Calculated properties

Cd2STe (No. 166)
functional: DFT-LDA
bulk modulus: 72 GPa

matlockite-type BaFBr (P4/nmm)
functional: HSE06@PBE
theoretical smallest direct gap: 5.993 eV
measured: optical gap = 7.6 eV (excitation spectrum threshold)

BeZn3O4 (No. 8)
functional: MACE-MPA-0 (machine-learned potential)
volume: 10.9 Å³ per atom

zirconium disulfide (ZrS2), 2D slab, +1.5% uniaxial strain along the shortest lattice vector, other dimensions fixed
functional: GFN1-xTB (tight binding)
remark: without LO-TO splitting
top optical phonon: 277 cm⁻¹

boron nitride (BN) (No. 42), -2% axial strain in the [010] direction
functional: r2SCAN+rVV10
lowest optical phonon at the zone centre (negative if imaginary): 761.1 cm⁻¹

TiMo4Cr3N8 (No. 156), (0001)-plane biaxial strain: -4.5%
functional: GGA-PBEsol
theoretical band gap: 0.00 eV

MnPtAgPb (No. 216)
functional: DFT-LDA
net moment: 1.02 μB per atom

Mg2CdZn3O6 (No. 156), (11-20)-plane biaxial strain: +2.4%
functional: PET-OMat-S (machine-learned potential)
volume: 10.9 Å³ per atom